Within r²SCAN, ScTiB4 in P6/mmm (spin-orbit: if heavy) is found to have a r2SCAN square-wire resistivity ρ (w = 8 nm, T = 300 K, any SOC correction included) of 17.9 μΩ·cm.
Within HSE06, CuHg2AlTe4 in I-4 is found to have a calculated band-gap energy of 0.98 eV.
Ba3LaSn4O12 in Im-3m was studied in r²SCAN, where its minimum plasma frequency over polarization directions equals 3.01 eV, its intermediate principal plasma energy normalized to the largest equals 1, its flat-surface absorptance averaged over the solar spectrum equals 67 %, its T_vis (daylight, 10 nm thick film) equals 98 %, its LSPR quality factor −ε′/ε″ (λ = 633 nm) equals 0.00 and its R at 633 nm equals 2 %.
Sc3GaO in Pm-3m was studied in PBEsol, where its formation energy from the elements equals -1.62 eV atom⁻¹.
CuCd2AlTe4 in I-4 was studied in HSE06, where its calculated band-gap energy equals 1.79 eV.
Within r2SCAN+rVV10, the (112) surface of LiBiSe2 in I41/amd is found to have a surface energy σ of 0.45 J/m².
Within r2SCAN+rVV10, Pd3As2Se4 in C2/c is found to have a D_calc of 6.76 g cm⁻³, an energy relative to competing phases of 43 meV atom⁻¹ and a crystal binding energy relative to isolated atoms of 3.69 eV atom⁻¹.
As measured, AuSn2 (Pbca) has a volume of 23.72 Å³/atom (diffraction). Within r2SCAN+rVV10, AuSn2 in P-3m1 is found to have an atomic volume of 24.2 Å³/atom.
Within r2SCAN+rVV10, Ra4Ba4PtHf7O24 in P3m1 is found to have a G of 81 GPa and an elastic modulus of 205 GPa.
Within HSE06, on the structure from r2SCAN+U, MnFeF5 in C2/c is found to have an ε∞ of 2.56.
Within r²SCAN, BeW6O12 in R-3 is found to have an atomic volume of 12.2 Å³/atom.
Mn2CoPd in Fm-3m was studied in r²SCAN, where its magnetic moment equals 2.32 μB per atom.
A (116)-oriented surface of Sn2Sb in I41/amd was studied in r2SCAN+rVV10, where its work function φ equals 4.35 eV.
Experimentally, WO3 (P21/c) has a size of the birefringence of 0.42 (single crystal, 298 K, maximum birefringence, modified Chaulnes method) and a refractive index of 2.5 (single crystal, 298 K, mean of principal indices, modified Chaulnes method). Within r2SCAN+U, of the electrons alone, at long wavelengths, triclinic tungsten trioxide in P-1 is found to have an optical birefringence of 0.241 and an optical refractive index of 2.286.
Within r²SCAN, a (211)-oriented surface of Nb6IrSi in F4132 is found to have a surface energy σ of 2.46 J/m².
chalcopyrite In0.5Ga0.5P in I-42d was studied in r²SCAN, where its electronic part of the relative permittivity at the r²SCAN level equals 9.54.
Cu2ZnBeTe4 in I-42m was studied in r2SCAN+rVV10, where its bulk modulus B equals 60 GPa.
The (221) surface of HfCu4Si2 in P42/mnm was studied in r²SCAN, where its surface energy σ equals 1.71 J/m².
Within r²SCAN, Sc2CuGa8 in P4/mmm is found to have a calculated band-gap energy of 0.00 eV.
Within r2SCAN+rVV10, indium nitride in F-43m is found to have a magnetic moment of 0.00 μB per atom.
Within r²SCAN, a (10-13)-oriented surface of Mg3SiB4 in P-6m2 is found to have a surface energy σ of 1.45 J/m².
ordered Sr0.5Ca0.5S in R-3m (temperature: 300) was studied in HSE06, where its lattice part of the thermal conductivity parallel to c at room temperature (Boltzmann transport theory, HSE06 hybrid DFT) equals 7.06 W m⁻¹ K⁻¹.
When RuAsSe (arsenopyrite type, P21/c) is measured, the density is 8.11 g/cm³ (298 K, X-ray density). Within r2SCAN+rVV10, RuAsSe in P-1 is found to have a D_calc of 8.03 g cm⁻³ and a crystal binding energy relative to isolated atoms of 4.68 eV atom⁻¹.
Experiment gives AlAsO4 (alarsite, P3121) a density of 3.32 g/cm³. aluminum arsenate in I41md was studied in r²SCAN, where its D_calc equals 5.12 g cm⁻³ and its crystal binding energy relative to isolated atoms equals 5.12 eV atom⁻¹.